DFT results

ZrRu3C (space group Pm-3m) | DFT (PBE) | ν_VRH: 0.245 | isotropic aggregate VP: 6.934 km/s | transverse elastic wave velocity in the polycrystal: 4.027 km/s | Debye temperature (elastic): 556.4 K
PbNi3Sn4O12 (space group Im-3) | DFT (r2SCAN) | largest atomic spin magnetic moment: 1.680 μ_B
Li2FeO3 (space group C2/m), -2% biaxial strain in the (001) plane | DFT (PBEsol) | atomic volume: 7.7 Å³/atom
MoO3 (space group Pm-3m, cubic) | DFT (PBE) (remark: without LO-TO splitting) | highest-frequency Γ mode without LO–TO splitting: 518 cm^-1; vs experimental value: MoO3 (orthorhombic alpha, Pnma): highest zone-centre phonon = 996 cm⁻¹ (300 K, micro-Raman)
HfPtS4 (space group P2/m, monoclinic), -3% uniaxial strain along [001] | HSE06@PBE | calculated lowest direct bandgap: 1.658 eV
InGa3Al2N6 (space group Cm, monoclinic) | DFT (PBE) | harmonic mean of the directional hole effective masses: 0.550 m₀
Hg2SSe (space group R-3m) | DFT (PBE) | atomic volume: 23.0 Å³/atom
ordered Mg0.4Zn0.6O (space group I-4m2, tetragonal) | MACE-MPA-0+D3(BJ) (machine-learned potential) | atomic volume: 12.0 Å³/atom